First-principles data

Crystal & Space group & Case & Method & Remark & Result & expt. \\
\hline
Ti7Ni & Im-3m & - & PET-OMat-S (machine-learned potential) & - & volume 16 Å³ per atom & - \\
TiPtS2Se2 & P-3m1 & -2.25% biaxial strain in the (11-20) plane & rVV10 & - & energy relative to the unstrained cell 6.364 meV/atom; mean in-plane stress, positive in tension -2.237 GPa & - \\
CH$_{3}$Cl$_{3}$Sn & Pnma, No. 62 & +1.2% shear strain between [001] and [010] & r²SCAN+D3(BJ) & - & energy relative to the unstrained cell 0.030 meV/atom; shear stress 0.055 GPa & - \\
SnO$_{2}$ & I4/m, No. 87 & +1.12% shear strain between [100] and [001] & MACE-MPA-0 (machine-learned potential) & - & energy relative to the unstrained cell 0.307 meV/atom; shear stress 0.562 GPa & - \\
La2 Mn4 Sn4 Y1 & Immm & - & v2-sregTM & not the ground state & net magnetic moment 1.4 μB per atom & - \\
Co$_{8}$Rh$_{3}$ & C2/m, No. 12 & - & BEEF-vdW & - & density of states within about 0.4 eV of the Fermi level 1.299 states/eV per atom; spin polarisation near the Fermi level -40.55 %; largest spin moment on one atom 1.759 μB & - \\
Hf4TiMo & Amm2 & at 8 GPa & LDA & - & density of states within about 0.2 eV of the Fermi level 1.256 states/eV per atom & - \\
PdPb & Pnma, No. 62 & - & LDA & - & density of states within about 0.4 eV of the Fermi level 0.371 states/eV per atom & - \\
LaAuAl & P$\bar{6}$m2, No. 187 & - & r2SCAN & - & volume 24 Å³ per atom & - \\
Cu$_{2}$FeGeSe$_{4}$ & Pmn2$_{1}$, No. 31 & - & PET-OMat-S (machine-learned potential) & not the ground state & volume 22 Å³ per atom & - \\
AgHg$_{2}$AlSe$_{4}$ & I$\bar{4}$2m, No. 121 & - & PET-OMat-S (machine-learned potential) & - & elastic constant C44 22.44 GPa; Poisson's ratio (Hill average) 0.344; longitudinal speed of sound in a polycrystal 3.251 km/s; transverse speed of sound in a polycrystal 1.583 km/s; elastic Debye temperature 174.5 K & - \\
K$_{2}$MgCl$_{2}$Br$_{2}$ & I4/mmm, No. 139 & - & SCAN & - & mean electron effective mass 0.38 electron masses & - \\
La$_{2}$SiBr$_{2}$ & P$\bar{3}$m1, No. 164 & - & PET-OMAD-S+D3(BJ) (machine-learned potential) & - & elastic constant C44 20.31 GPa; Poisson's ratio (Hill average) 0.314 & - \\
TaNbPd6 & P-6m2 & +2% biaxial strain in the (11-20) plane, other dimensions held & r2SCAN & - & density of states within about 0.2 eV of the Fermi level 0.496 states/eV per atom; mean in-plane stress, positive in tension 8.999 GPa & - \\
CuAu-type NiPt & - & +1.2% biaxial strain in the (100) plane & r²SCAN-L & - & net magnetic moment 0.6 μB per atom & unstrained NiPt (disordered, Fm-3m): saturation moment per atom = 0.25 μB (disordered, vibrating sample magnetometer) \\
MnNi$_{2}$Al$_{4}$ & R$\bar{3}$m, No. 166 & - & RPA@PBEsol & doubtful: it includes the strain energy of another functional's geometry & formation energy -0.5 eV per atom & - \\
Ga2Te5 & Cmc21 & - & r²SCAN+D3(BJ) & - & formation energy -0.3 eV per atom & - \\
ordered Be$_{2}$Hf$_{0.25}$Ti$_{0.75}$ & Fmmm, No. 69 & - & LDA & - & density of states within about 0.4 eV of the Fermi level 0.643 states/eV per atom & - \\
MoZn & I4/mmm, No. 139 & +1% biaxial strain in the (100) plane & optPBE-vdW & - & density of states within about 0.2 eV of the Fermi level 0.399 states/eV per atom & - \\
MgHg$_{2}$Se$_{3}$ & Cc, No. 9 & - & WC & doubtful: the gap is so narrow that the bands may be inverted & mean electron effective mass 0.03 electron masses & - \\
CuInSe$_{2}$ & Ima2, No. 46 & C2 order & PBEsol & - & volume 24 Å³ per atom & CuInSe2 (I-42d): volume = 24.30 Å³/atom (293 K, diffraction) \\
MgC2 & P42/mnm & - & r²SCAN50 & - & theoretical band gap 6.5 eV & - \\
Nb$_{6}$V$_{7}$ & R$\bar{3}$m, No. 166 & - & PET-OMat-S (machine-learned potential) & - & elastic constant C44 49.02 GPa; Poisson's ratio (Hill average) 0.373; longitudinal speed of sound in a polycrystal 5.574 km/s; transverse speed of sound in a polycrystal 2.506 km/s; elastic Debye temperature 334.4 K & - \\
Rh$_{2}$In$_{3}$ & P$\bar{3}$m1, No. 164 & - & HSE12s & - & theoretical band gap 0.0 eV & - \\
SrH$_{2}$F$_{4}$ & Fddd, No. 70 & - & PET-MAD-S 1.6 (machine-learned potential) & - & volume 12 Å³ per atom & - \\
AgAuNiSn & P3m1 & at 2.5 GPa & AM05 & - & volume 17 Å³ per atom & - \\
AlInBi$_{4}$Se$_{8}$ & P2/m, No. 10 & +2% uniaxial strain along [100] & LAK & - & density of states within about 0.4 eV of the Fermi level 0.351 states/eV per atom & - \\
Mg3MnO4 & Pmmm & +0.8% biaxial strain in the (010) plane & PBEsol & - & volume 10 Å³ per atom & - \\
LaAuS$_{2}$ & Pc, No. 7 & - & PBEsol & - & mean electron effective mass 0.51 electron masses & - \\
ZrPt$_{6}$Ag & P4/mmm, No. 123 & - & N12-SX & - & density of states within about 0.2 eV of the Fermi level 0.603 states/eV per atom & - \\
CsLaIn$_{2}$Cl$_{6}$ & R3, No. 146 & - & HSE06 & - & volume 39 Å³ per atom & - \\
Cs$_{2}$VF$_{2}$I$_{4}$ & I4/mmm, No. 139 & - & PBEsol & - & theoretical band gap 0.6 eV & - \\